r2SCAN+rVV10 run on hexagonal AgKS (P63/mmc) finished: magnetic moment per atom = 0.00 Bohr magnetons per atom
a fit to the RPA's screening (on r2SCAN's bands) run on trigonal CoLiCs2Cl6 (P-3m1) finished: range-separation parameter μ = 1.29 Å⁻¹
vdW-DF3-opt2 run on ErCl3 (R32) finished: average volume per atom = 28.1 Å3/atom
r2SCAN+U+rVV10 run on ZrMoBr2Cl6 (P2) finished: magnetic moment per atom = 0.00 Bohr magnetons per atom
r2SCAN+U run on BaFeO3 (I4/mcm) finished: magnetic moment per atom = 0.80 Bohr magnetons per atom; vs measured: BaFeO3 (cubic perovskite, Pm-3m): saturation moment per atom = 0.7 μB (powder, in a saturating field, magnetisation)
PBE run on tetragonal V6Ta2Ti (I41/amd) finished: B0 = 180 GPa
PBE run on cubic AlRhLi2 (F-43m) finished: calculated density = 4.43 g/cm³, energy above the lowest-energy combination of other phases = 56 meV per atom, crystal binding energy relative to isolated atoms = 3.58 eV per atom, DOS at the Fermi level = 0.33 per eV per atom
r2SCAN+rVV10 run on monoclinic TeBr2 (P21/c) finished: magnetic moment per atom = 0.00 Bohr magnetons per atom
r2SCAN+rVV10 run on orthorhombic YLuBr6 (Amm2) finished: calculated density = 5.52 g/cm³, energy above the lowest-energy combination of other phases = 30 meV per atom, crystal binding energy relative to isolated atoms = 4.29 eV per atom
r2SCAN run on orthorhombic AlNiSc (Cmcm) finished: average volume per atom = 15.3 Å3/atom
r2SCAN run on CsCuF4 (I4/mcm) finished: ε∞ (r2SCAN) = 2.31
r2SCAN+rVV10 run on monoclinic CaGeI4 (C2/m) finished: average volume per atom = 37.9 Å3/atom